First-principles data

According to r2SCAN, Hg2Zn2SSe3 in P3m1 has a volume of 25.1 Å³ per atom.

At the rev-vdW-DF2 level, ZnAuCsSe2 in Cmme shows a volume of 29.1 Å³ per atom.

According to HSE06, SnAgCuY2 in Amm2 (pressure: 6 GPa) has a volume of 21.1 Å³ per atom.

At the PBEsol level, CuAlTe2 in I-42d (+3% biaxial strain in the (100) plane) shows a volume of 27.4 Å³ per atom.

According to r2SCAN+D3(BJ), CdSrAsI in R-3m (+1% (0001) biaxial strain) has a volume of 32.7 Å³ per atom.

At the PBEsol level, CoRhYP2 in I-4m2 (remark: not the ground state) shows a volume of 14.3 Å³ per atom.

According to rVV10, Al2SeSI2 in P-1 (remark: doubtful: it relaxed to a cell whose proportions differ from the given one's by over 8%) has a volume of 31.2 Å³ per atom.

In the lab, unstrained SrCl2 (Fm-3m) shows a volume of 28.23 Å³/atom (diffraction). At the r2SCAN+D3(BJ) level, fluorite-type SrCl2 in Fm-3m (uniaxial [110] strain of -2.4%) shows a volume of 27.9 Å³ per atom.

At the r2SCAN level, CdMgO2 in Pmmn shows a volume of 11.3 Å³ per atom.

At the MACE-MPA-0 (machine-learned potential) level, Ga4Mn in Im-3m shows a volume of 17.9 Å³ per atom.

According to PBEsol, Nb2NaKO6 in Pm (-0.75% (001) biaxial strain) has a volume of 12.5 Å³ per atom.

According to SevenNet-l3i5 (machine-learned potential), InSn3O in Pm-3m (+1% (001) biaxial strain) has a volume of 23.4 Å³ per atom.

According to HSE06, Ba2MgCdGa6 in C222 has a volume of 23.9 Å³ per atom.

Experimentally, B6O (R-3m) at ambient pressure has a volume of 7.34 Å³/atom (diffraction). According to PBEsol, B6O in R-3m (at 4 GPa) has a volume of 7.2 Å³ per atom.

According to mBEEF, AlW2RuN4 in P3m1 has a volume of 11.3 Å³ per atom.

At the PBEsol level, Sn2NiRhCa in I-4m2 shows a volume of 20.5 Å³ per atom.

According to r2SCAN+SOC, Pt6NbTa2Mg3 in Cmmm has a volume of 15.8 Å³ per atom.

In experiments on Au3In (Pmmn), the volume is 17.98 Å³/atom (diffraction). At the PBEsol level, Au3In in Pmmn shows a volume of 17.9 Å³ per atom.

According to r2SCAN, MgB2GeN4 in I-42m (uniaxial [100] strain of -2.4%) has a volume of 8.4 Å³ per atom.

At the r2SCAN+D3(BJ)-ATM level, SnLi2K2Se4 in C2/m shows a volume of 24.3 Å³ per atom.

At the PBEsol level, V2TaZrGe2 in P4mm shows a volume of 15.6 Å³ per atom.

At the LDA level, L11 PtCu in R-3m (at 9 GPa) shows a volume of 12.6 Å³ per atom.

Measurements on unstrained V2Zn2O7 (C2/m) find a volume of 12.71 Å³/atom (diffraction). At the PET-OMAD-S (machine-learned potential) level, alpha-V2Zn2O7 in C2/c (+1% (001) biaxial strain) shows a volume of 13.4 Å³ per atom.

Measurements on KAuS (Cmcm) find a volume of 26.89 Å³/atom (diffraction). According to MACE-MPA-0 (machine-learned potential), KAuS in Cmcm (remark: doubtful: it relaxed to a cell whose proportions differ from the given one's by over 8%) has a volume of 30.1 Å³ per atom.

According to BLYP, Bi3Ga2In in I-4m2 has a volume of 38.8 Å³ per atom.

At the r2SCAN level, PbB2Se2S2 in C2 shows a volume of 20.9 Å³ per atom.

According to HISS, Ni2TiSi2 in I4/mmm has a volume of 12.5 Å³ per atom.

According to r2SCAN, Ge5SSe3Te in R3m (+0.5% biaxial strain in the (0001) plane) has a volume of 24.0 Å³ per atom.

According to TM, MgNa2GeTe4 in I-42m has a volume of 28.4 Å³ per atom.

At the PET-MAD-S 1.6 (machine-learned potential) level, tetragonal WBaO4 shows a volume of 16.8 Å³ per atom.

Measurements on unstrained NbYO4 (C2/c) find a volume of 12.36 Å³/atom (diffraction). At the CHGNet 0.3.0 (machine-learned potential) level, NbYO4 in P2/c (uniaxial [100] strain of -1.2%) shows a volume of 12.6 Å³ per atom.

According to r2SCAN+D3(BJ), GaBNAs in P-6m2 (-1% biaxial strain in the (0001) plane) has a volume of 15.8 Å³ per atom.